{"compound": "Nb2GaC MAX phase", "space_group": "P63/mmc", "system": "+2.4% biaxial strain in the (10-10) plane", "method": "HSE06", "remark": "without LO-TO splitting", "highest-frequency Γ mode without LO–TO splitting [cm^-1]": 668}
{"compound": "Cd4S2SeTe", "space_group": "No. 12", "method": "PBEsol", "density of states N(E) averaged over approximately E_F ± 0.2 eV [states/eV per atom]": 0.176}
{"compound": "chalcopyrite copper gallium diselenide", "system": "+1% biaxial (100) strain at constant perpendicular cell length", "method": "PBEsol", "strain energy [meV/atom]": 2.021, "average in-plane stress (tensile positive) [GPa]": 1.473}
{"compound": "strontium metavanadate", "space_group": "No. 12", "system": "biaxially strained by +0.8% in the (010) plane", "method": "r2SCAN", "unit-cell edge length a [Å]": 9.370, "b-axis length [Å]": 3.626, "cell length c [Å]": 7.455, "mass density [g/cm³]": 3.968, "⟨d_NN⟩ [Å]": 1.802, "shortest Sr–X distance (X in the first shell) [Å]": 2.475}
{"compound": "Zn5Cu", "space_group": "No. 155", "method": "SevenNet-l3i5 (machine-learned potential)", "remark": "doubtful: it relaxed to a cell whose proportions differ from the given one's by over 8%", "bulk elastic modulus [GPa]": 81}
{"compound": "Ag2Li2SeS", "space_group": "No. 6", "method": "LDA", "volume per atom [Å³/atom]": 17.6}
{"compound": "Bi2HfBa", "space_group": "No. 166", "system": "biaxially strained by +2% in the (0001) plane", "method": "MS-PBEl", "volume per atom [Å³/atom]": 34.6}
{"compound": "aluminum nitride", "space_group": "No. 160", "method": "r2SCAN", "aggregate compressional wave velocity V_P [km s⁻¹]": 10.94, "isotropic aggregate V_S [km s⁻¹]": 6.405, "Debye characteristic temperature from elastic data [K]": 968.5, "experiment": "AlN (P63mc): longitudinal speed of sound = 10400 m/s (single crystal, thickness extensional mode), transverse speed of sound = 6.396 km/s (single crystal, average of measured single-crystal elastic constants), Debye temperature = 1150 K (298 K)"}